First-principles data

Formula	Symmetry	System	Functional	Result	measured
monoclinic hafnium(IV) oxide	P2₁/c	-2% biaxial strain in the (010) plane	PET-OMat-S (machine-learned potential)	energy relative to the unstrained cell 7.320 meV/atom; mean in-plane stress, positive in tension -5.027 GPa	-
Na₂O₂Zn	I4/mmm	-	GGA-PBEsol	elastic constant C33 171.3 GPa; elastic constant C44 11.42 GPa; Poisson's ratio (Hill average) 0.296; longitudinal speed of sound in a polycrystal 4.849 km/s; transverse speed of sound in a polycrystal 2.608 km/s; elastic Debye temperature 357.1 K	-
Ba₄CuPt₂Sb₄Zn	Imm2	-1% uniaxial strain along [001]	r2SCAN+D3(BJ)-ATM	density of states within about 0.4 eV of the Fermi level 0.214 states/eV per atom; energy relative to the unstrained cell 0.824 meV/atom; uniaxial stress, positive in tension -0.954 GPa	-
As₂BIn₄PSb₂	Cm	-	r²SCAN	volume 27 Å³/atom	-
Au₃BCa	P6̄m2	-	HSE	calculated band gap 0.0 eV	-
WRh6Sn	P4/mmm	-	GGA-PBEsol	lowest optical phonon at the zone centre (negative if imaginary) 104.8 cm⁻¹; resistivity from phonons at 300 K (in the basal plane) 15.41 μΩ cm; resistivity from phonons at 300 K (along c) 21.86 μΩ cm; electron-phonon coupling constant λ 0.297; electrons' mean free path at 300 K 7.500 nm	-
ordered ScP₀.₂₅Sb₀.₇₅	Cmmm	-	GGA-PBEsol	elastic Debye temperature 329.2 K	-
Al₄MgY	F4̄3m	-	N12	lowest optical phonon at the zone centre (negative if imaginary) 174.2 cm⁻¹	-
defect chalcopyrite zinc aluminum selenide	-	-	DD-r2SCANH	calculated smallest direct gap 3.761 eV	band gap 3.52 eV (at 13 K, by optical spectroscopy, on a single crystal)
H₃ISi	Pmn2₁	on the lattice of SiH3Br	HSE06+D3	lowest optical phonon at the zone centre (negative if imaginary) 29.59 cm⁻¹	-
CuPtY₂	P4/mmm	-	LDA	volume 20 Å³/atom	-
TaPtCuZn	F-43m	-	PET-OMAD-S (machine-learned potential)	elastic constant C11 196.5 GPa; elastic constant C12 198.6 GPa; elastic constant C44 63.55 GPa	-